With r2SCAN+rVV10, we obtain for NaCu4S4 (P-3m1) a volume of 16 Å³/atom.

Calculations on Sr2RhGe (P4/nmm) with DFT (r2SCAN) yield a volume of 33 Å³/atom.

With r2SCAN+rVV10, we obtain for NaInBr2 (Cmcm) a volume of 29 Å³/atom.

Calculations on Tl3AgI4 (I-43m) with r2SCAN+rVV10 yield a volume of 35 Å³/atom.

With DFT (r2SCAN), we obtain for Re2Si (P63/mmc) a volume of 14 Å³/atom.

Calculations on Li2OsP2 (P4/mbm) with DFT (r2SCAN) yield a volume of 14 Å³/atom.

Calculations on CaNiGe2 (Cmcm) with DFT (r2SCAN) yield a volume of 18 Å³/atom.

Measurements on LaAsTe (Pnma) find a volume of 28.05 Å³/atom (153 K, diffraction). With DFT (r2SCAN), we obtain for LaAsTe (Pnma) a volume of 29 Å³/atom.

With r2SCAN+rVV10, we obtain for KRhTe2 (R-3m) a volume of 28 Å³/atom.

With r2SCAN+rVV10, we obtain for Ca(OH)I (C2/m) a volume of 21 Å³/atom.

Calculations on NaNiSb2 (P-3m1) with DFT (r2SCAN) yield a volume of 24 Å³/atom.

With DFT (r2SCAN), we obtain for ThGeMoO7 (R3m) a volume of 24 Å³/atom.

With vdW-DF-cx, we obtain for SrCu2O3 (Cmmm) a volume of 13 Å³/atom.

With DFT (r2SCAN), we obtain for TiNiP (Pnma) a volume of 12 Å³/atom.

When K2Te3 (Pnma) is measured, the volume is 38.32 Å³/atom (diffraction). Calculations on K2Te3 (Immm) with DFT (r2SCAN) yield a volume of 37 Å³/atom.

Calculations on SrPbO2 (P21/m) with rev-vdW-DF2 yield a volume of 20 Å³/atom.

Calculations on RhGaAs (F-43m) with DFT (r2SCAN) yield a volume of 17 Å³/atom.

Calculations on tetragonal BaNi2P4 with DFT (PBEsol) yield a volume of 17 Å³/atom.

With r2SCAN+rVV10, we obtain for Na3PO3S (R3c) a volume of 15 Å³/atom.

With DFT (PBEsol), we obtain for Cs2PdSe2 (Immm) a volume of 31 Å³/atom.

Calculations on Sr3PbO4 (Pm-3m) with DFT (r2SCAN) yield a volume of 17 Å³/atom.

With r2SCAN+rVV10, we obtain for Cs2B4O7 (P-1) a volume of 15 Å³/atom.

Measurements on YBi2O4Cl (P4/mmm) find a volume of 16.46 Å³/atom (diffraction). With r2SCAN+rVV10, we obtain for YBi2O4Cl (P4/mmm) a volume of 16 Å³/atom.

With DFT (r2SCAN), we obtain for ThSnSe (P4/nmm) a volume of 27 Å³/atom.

With HSE06+D3, we obtain for KZnHF2 (P4/mmm) a volume of 12 Å³/atom.

Experiment gives HgSO4 (Pmn21) a volume of 12.59 Å³/atom (diffraction). Calculations on HgSO4 (Pmn21) with hybrid DFT (HSE06) yield a volume of 13 Å³/atom.

With DFT (r2SCAN), we obtain for HgSeO2F (P-1) a volume of 21 Å³/atom.

With optB86b-vdW, we obtain for KTlCl2 (P4/mmm) a volume of 27 Å³/atom.

With DFT (r2SCAN), we obtain for RbBiO3 (Pm-3m) a volume of 15 Å³/atom.

Calculations on TlPbAs (P-3m1) with DFT (r2SCAN) yield a volume of 29 Å³/atom.

With DFT (r2SCAN), we obtain for SrCuP (P63/mmc) a volume of 21 Å³/atom.

Calculations on L12 Fe3Al (Pm-3m) with DFT (r2SCAN) yield a volume of 12 Å³/atom.